DFT results

Compound & Symmetry & Case & Method & Volume [Å³/atom] & measured \\
\hline
FePt2Ni & Pmmm & -1.2% uniaxial strain along [001] & EAM (force field) & 13 & - \\
NbSiC2 & R3m & - & SevenNet-l3i5 (machine-learned potential) & 12 & - \\
iridium platinum nickel silicide (IrPt2NiSi4) & Pm & - & GGA-PBE & 14 & - \\
Ti2N2ClBr & Pmm2 & -1.5% biaxial strain in the (001) plane & PBE+D3(BJ) & 17 & - \\
MnCr2S4 & C2/m & - & CHGNet 0.3.0 (machine-learned potential) & 18 & MnCr2S4 (Fd-3m): volume = 18.45 Å³/atom (diffraction) \\
As1 O6 Pb1 Sb1 & P312 & +2% biaxial strain parallel to (0001) & GGA-PBE & 15 & - \\
copper tantalum sulfide (CuTaS3) & Amm2 & - & GGA-PBEsol & 17 & CuTaS3 (Pnma): volume = 19.80 Å³/atom (diffraction) \\
C1 Ge7 Si6 Sn2 & P3m1 & - & PET-OMat-S (machine-learned potential) & 22 & - \\
MoSi2C3 & P3m1 & - & rVV10 & 12 & - \\
C1 Hf4 N2 & I4/mmm & - & PET-OMat-S (machine-learned potential) & 14 & - \\
orthorhombic tridymite (silicon(IV) oxide) & C222_1 & +2% biaxial strain parallel to (001) & PET-OMAD-S (machine-learned potential) & 16 & unstrained SiO2 (C2221): volume = 15.08 Å³/atom (diffraction) \\
As3 Cl3 Cs4 & Cm & -1% biaxial strain parallel to (001) & GGA-PBEsol & 40 & - \\